{"compound": "Ba2SrB2O6", "space_group": "C2/m", "method": "DFT (r2SCAN)", "unit-cell parameter a [Å]": 9.827, "lattice parameter b [Å]": 5.492, "c lattice constant [Å]": 6.897, "density [g/cm^3]": 4.925, "average nearest-neighbor distance [Å]": 1.736, "lattice parameter β (conventional cell) [°]": 119.6}
{"compound": "1T-niobium(IV) telluride", "system": "at 1 GPa", "method": "r2SCAN+D3(BJ)", "unit-cell parameter a [Å]": 3.670, "c lattice constant [Å]": 6.727, "density [g/cm^3]": 7.366, "average nearest-neighbor distance [Å]": 2.789, "shortest Te–neighbor distance in the first coordination shell [Å]": 2.789, "distance from Te to its farthest first-shell neighbor [Å]": 2.789, "expt.": "NbTe2 (P-3m1): a = 3.66 Å (nanostructure); NbTe2 (hexagonal) at ambient pressure: density = 7.6 g/cm³ (298 K)"}
{"compound": "La2PdCu", "space_group": "Amm2, No. 38", "method": "DFT (r2SCAN)", "unit-cell parameter a [Å]": 4.629, "lattice parameter b [Å]": 3.984, "c lattice constant [Å]": 11.06, "density [g/cm^3]": 7.287, "average nearest-neighbor distance [Å]": 2.951}
{"compound": "AgIn2SbTe2", "space_group": "I-4m2", "method": "DFT (r2SCAN)", "unit-cell parameter a [Å]": 4.601, "c lattice constant [Å]": 19.57, "density [g/cm^3]": 5.728, "average nearest-neighbor distance [Å]": 2.807}
{"compound": "LiScSSe", "space_group": "P3m1", "method": "DFT-PBEsol", "unit-cell parameter a [Å]": 3.788, "c lattice constant [Å]": 6.583, "density [g/cm^3]": 3.307, "average nearest-neighbor distance [Å]": 2.453}
{"compound": "In5As4Sb", "space_group": "I-4m2, No. 119", "system": "+1.6% uniaxial strain along [001]", "method": "DFT (r2SCAN)", "unit-cell parameter a [Å]": 4.366, "c lattice constant [Å]": 31.41, "density [g/cm^3]": 5.522, "average nearest-neighbor distance [Å]": 2.677, "shortest Sb–neighbor distance in the first coordination shell [Å]": 2.796, "distance from Sb to its farthest first-shell neighbor [Å]": 2.796}
{"compound": "YCoSi", "space_group": "P4/nmm, No. 129", "method": "DFT-PBEsol", "unit-cell parameter a [Å]": 3.899, "c lattice constant [Å]": 6.651, "density [g/cm^3]": 5.780, "average nearest-neighbor distance [Å]": 2.504}
{"compound": "rock salt silver monoiodide", "method": "DFT-PBEsol", "unit-cell parameter a [Å]": 5.984, "density [g/cm^3]": 7.277, "average nearest-neighbor distance [Å]": 2.992, "I–neighbour distance averaged over the 6 closest atoms [Å]": 2.992, "expt.": "AgI (phase not stated): density = 5.7 g/cm³ (298 K)"}
{"compound": "ZB gallium monoarsenide", "method": "DFT (r2SCAN)", "unit-cell parameter a [Å]": 5.666, "density [g/cm^3]": 5.280, "average nearest-neighbor distance [Å]": 2.454, "As–neighbour distance averaged over the 4 closest atoms [Å]": 2.454, "expt.": "a = 5.653 Å (zincblende, 300 K), density = 5.317 g/cm³ (zincblende, 300 K)"}
{"compound": "GaAl3N3P", "space_group": "Amm2, No. 38", "system": "at 1.5 GPa", "method": "DFT (r2SCAN)", "unit-cell parameter a [Å]": 3.283, "lattice parameter b [Å]": 6.680, "c lattice constant [Å]": 9.204, "density [g/cm^3]": 3.680, "average nearest-neighbor distance [Å]": 1.977, "shortest Al–neighbor distance in the first coordination shell [Å]": 1.930}
{"compound": "In3As2Sb", "space_group": "Imm2", "method": "DFT (r2SCAN)", "unit-cell parameter a [Å]": 4.428, "lattice parameter b [Å]": 13.28, "c lattice constant [Å]": 6.252, "density [g/cm^3]": 5.566, "average nearest-neighbor distance [Å]": 2.675}
{"compound": "In4PAs2Sb", "space_group": "R3m, No. 160", "method": "DFT (r2SCAN)", "unit-cell parameter a [Å]": 4.361, "c lattice constant [Å]": 42.85, "density [g/cm^3]": 5.378, "average nearest-neighbor distance [Å]": 2.638}
{"compound": "Tm2In", "space_group": "P63/mmc", "method": "DFT-PBEsol", "unit-cell parameter a [Å]": 5.299, "c lattice constant [Å]": 6.746, "density [g/cm^3]": 9.166, "average nearest-neighbor distance [Å]": 3.164, "Tm–neighbour distance averaged over the 11 closest atoms [Å]": 3.412, "expt.": "a = 5.274, c = 6.621 Å (diffraction)"}
{"compound": "Mg2LaSi2", "space_group": "P4/mmm, No. 123", "method": "DFT (r2SCAN)", "unit-cell parameter a [Å]": 4.319, "c lattice constant [Å]": 5.821, "density [g/cm^3]": 3.727, "average nearest-neighbor distance [Å]": 2.692}
{"compound": "GaBNP", "space_group": "Pmc21", "method": "DFT (r2SCAN)", "unit-cell parameter a [Å]": 3.231, "lattice parameter b [Å]": 5.682, "c lattice constant [Å]": 5.146, "density [g/cm^3]": 4.413, "average nearest-neighbor distance [Å]": 1.797}
{"compound": "ZnHgTe2", "space_group": "P3m1, No. 156", "system": "-1.5% biaxial strain in the (11-20) plane", "method": "DFT (r2SCAN)", "unit-cell parameter a [Å]": 4.434, "c lattice constant [Å]": 14.58, "density [g/cm^3]": 6.873, "average nearest-neighbor distance [Å]": 2.698, "shortest Hg–neighbor distance in the first coordination shell [Å]": 2.788, "distance from Hg to its farthest first-shell neighbor [Å]": 2.801}
{"compound": "barium zinc oxide", "space_group": "Cmcm, No. 63", "system": "-1% biaxial strain in the (010) plane", "method": "DFT (r2SCAN)", "unit-cell parameter a [Å]": 3.443, "lattice parameter b [Å]": 12.07, "c lattice constant [Å]": 5.887, "density [g/cm^3]": 6.370, "average nearest-neighbor distance [Å]": 2.165, "shortest Zn–neighbor distance in the first coordination shell [Å]": 1.960}
{"compound": "Y3GeC", "space_group": "Pm-3m", "method": "DFT (r2SCAN)", "unit-cell parameter a [Å]": 4.810, "density [g/cm^3]": 5.243, "average nearest-neighbor distance [Å]": 2.604, "Ge–neighbour distance averaged over the 12 closest atoms [Å]": 3.401}
{"compound": "hexagonal delafossite ScCuO2", "method": "DFT (r2SCAN)", "unit-cell parameter a [Å]": 3.216, "c lattice constant [Å]": 11.35, "density [g/cm^3]": 4.589, "average nearest-neighbor distance [Å]": 1.895, "expt.": "a = 3.217, c = 11.405 Å (200 K, diffraction)"}
{"compound": "Ca2BiBr", "space_group": "R-3m, No. 166", "method": "hybrid DFT (HSE06)", "unit-cell parameter a [Å]": 4.640, "c lattice constant [Å]": 21.52, "density [g/cm^3]": 4.580, "average nearest-neighbor distance [Å]": 3.174, "shortest Bi–neighbor distance in the first coordination shell [Å]": 3.119, "distance from Bi to its farthest first-shell neighbor [Å]": 3.119}
{"compound": "indium metal", "space_group": "I4/mmm, No. 139", "system": "-2% uniaxial strain along [001]", "method": "DFT (r2SCAN)", "unit-cell parameter a [Å]": 3.316, "c lattice constant [Å]": 4.742, "density [g/cm^3]": 7.314, "average nearest-neighbor distance [Å]": 3.316, "shortest In–neighbor distance in the first coordination shell [Å]": 3.316, "distance from In to its farthest first-shell neighbor [Å]": 3.334, "expt.": "unstrained In (I4/mmm): density = 7.28 g/cm³ (298 K, from structural data); unstrained In (tetragonal, I4/mmm): a = 4.598 Å (298 K, face-centred cell)"}
{"compound": "trifluorophosphine sulfide", "space_group": "Pmn2_1, No. 31", "system": "at 1.5 GPa", "method": "HSE06+D3", "unit-cell parameter a [Å]": 6.419, "lattice parameter b [Å]": 5.757, "c lattice constant [Å]": 4.638, "density [g/cm^3]": 2.326, "average nearest-neighbor distance [Å]": 1.600, "shortest P–neighbor distance in the first coordination shell [Å]": 1.536}
{"compound": "Ti2Ge5C7", "space_group": "R3m, No. 160", "system": "-1.2% biaxial strain in the (0001) plane", "method": "DFT (r2SCAN)", "unit-cell parameter a [Å]": 3.221, "c lattice constant [Å]": 56.45, "density [g/cm^3]": 5.332, "average nearest-neighbor distance [Å]": 1.976, "shortest C–neighbor distance in the first coordination shell [Å]": 1.963, "distance from C to its farthest first-shell neighbor [Å]": 2.069}
{"compound": "La2Zn2AsSbO2", "space_group": "P4mm, No. 99", "system": "+2.4% biaxial strain in the (001) plane", "method": "hybrid DFT (HSE06)", "unit-cell parameter a [Å]": 4.261, "c lattice constant [Å]": 9.178, "density [g/cm^3]": 6.351, "average nearest-neighbor distance [Å]": 2.523, "shortest Sb–neighbor distance in the first coordination shell [Å]": 2.728, "distance from Sb to its farthest first-shell neighbor [Å]": 2.728}